First-principles data

crystal; space group; system; functional; remark; largest spin moment on one atom [μB]; lab value
CdMnTe2; Cm, monoclinic; -; mBJ; -; 4.318; -
CoSbO3; P4mm, tetragonal; -; LDA; -; 2.621; -
CrPSe4; -; sheet, +1.5% biaxial strain in its plane; LDA; -; 3.162; -
MgCo2O3; P3m1, trigonal; -; BLYP; -; 2.399; -
K2OsH5Br; I4mm, tetragonal; -; PBEsol; not the ground state; 1.177; -
MgFeAs2O7; C2, monoclinic; -; PBE+U; -; 3.770; -
NaTi4Co3O12; Immm, orthorhombic; -; r2SCAN; -; 1.990; -
H4MnO2BrCl; Cm, monoclinic; +1% [010] uniaxial strain; r2SCAN; -; 4.562; -
GaVS2Se2; Pm; +1.2% shear strain between [001] and [010]; PBE+D3(BJ); doubtful; 0.330; -
β-MnO2; P42/mnm; -1.5% biaxial strain in the (001) plane, other dimensions held; r2SCAN; -; 2.344; unstrained MnO2 (rutile, P42/mnm): ordered moment 2.34 μB (for Mn, neutron scattering)
Sr3CdIrO6; R-3c, rhombohedral; -; LDA; -; 0.297; -
NiSe; R-3m; -; PBE+U; -; 1.514; -
CCoTS; Fmm2, orthorhombic; -; PBEsol; -; 1.844; -
NaFeSe2; C2221, orthorhombic; -; LDA; -; 2.744; -
BaGdCl5; C2/c, monoclinic; -; PBE+U; -; 6.850; -
Gd3Ag4Si6; I4/mmm, tetragonal; -; PBE+U; -; 6.910; -
MnCoPd3Cu3; P-4m2, tetragonal; -; PBE; -; 3.895; -
YPbCo3O7; Cm, monoclinic; -; PBE+U; -; 2.930; -
V2S2SeTe; P3m1; -; HSE06; -; 1.232; -
Cd2MnV2O8; Cmce, orthorhombic; -; PBE+U; -; 4.600; -
MnZn3Cr8O16; C222, orthorhombic; -; PBE+U; -; 4.570; -
cubic CaRuO3; Pm-3m; -; HSE06; -; 1.395; -
MnTiO4; Cmmm, orthorhombic; -; LDA; not the ground state; 2.599; -
NiCoF2Cl2; Cmmm, orthorhombic; -; LDA; -; 2.222; -